{"formula": "Cu2Te3", "sg": "Immm", "xc": "r2SCAN", "cell volume per atom [Å^3/atom]": 26.7}
{"formula": "KAuTe", "sg": "Imma", "xc": "r2SCAN", "cell volume per atom [Å^3/atom]": 35.2, "lab value": "KAuTe (P63/mmc): volume = 30.36 Å³/atom (diffraction)"}
{"formula": "cubic Laves phase SrPd2", "sg": "Fd-3m", "xc": "PBE", "cell volume per atom [Å^3/atom]": 20.8, "lab value": "volume = 19.97 Å³/atom (diffraction)"}
{"formula": "Rb2Ni5Se5", "sg": "Pmmm", "xc": "r2SCAN", "cell volume per atom [Å^3/atom]": 21.1}
{"formula": "CsBi2CuS4", "sg": "Cmc21", "xc": "PBE", "cell volume per atom [Å^3/atom]": 27.6, "lab value": "volume = 26.35 Å³/atom (diffraction)"}
{"formula": "Tl2CuFeCl6", "sg": "P21/c", "xc": "r²SCAN+U+rVV10", "cell volume per atom [Å^3/atom]": 23.2}
{"formula": "Cs3CoO3(O3)", "sg": "C2/m", "xc": "r²SCAN+U", "cell volume per atom [Å^3/atom]": 22.3}
{"formula": "AuPClF3", "sg": "P21/m", "xc": "r²SCAN+D4", "cell volume per atom [Å^3/atom]": 18.5, "lab value": "AuPClF3 (Pnma): volume = 19.26 Å³/atom (diffraction)"}
{"formula": "Cu2HgO4", "sg": "I41/a", "xc": "PBE", "cell volume per atom [Å^3/atom]": 11.6}
{"formula": "MoOTe", "sg": "P4/nmm", "xc": "r²SCAN+rVV10", "cell volume per atom [Å^3/atom]": 17.4}
{"formula": "Lu2HfO5", "sg": "C2/c", "xc": "r2SCAN", "cell volume per atom [Å^3/atom]": 13.6}
{"formula": "PdCrS2", "sg": "R-3m", "xc": "r2SCAN", "cell volume per atom [Å^3/atom]": 17.5}
{"formula": "Hf9Zr4Fe23", "sg": "Amm2", "xc": "r2SCAN", "cell volume per atom [Å^3/atom]": 15.0}
{"formula": "TaRhSb", "sg": "F-43m", "xc": "r2SCAN", "cell volume per atom [Å^3/atom]": 19.6}
{"formula": "ScHfNi2", "sg": "Fm-3m", "xc": "r2SCAN", "cell volume per atom [Å^3/atom]": 15.7}
{"formula": "Ca3La2Ge3", "sg": "Cmcm", "xc": "r2SCAN", "cell volume per atom [Å^3/atom]": 29.1}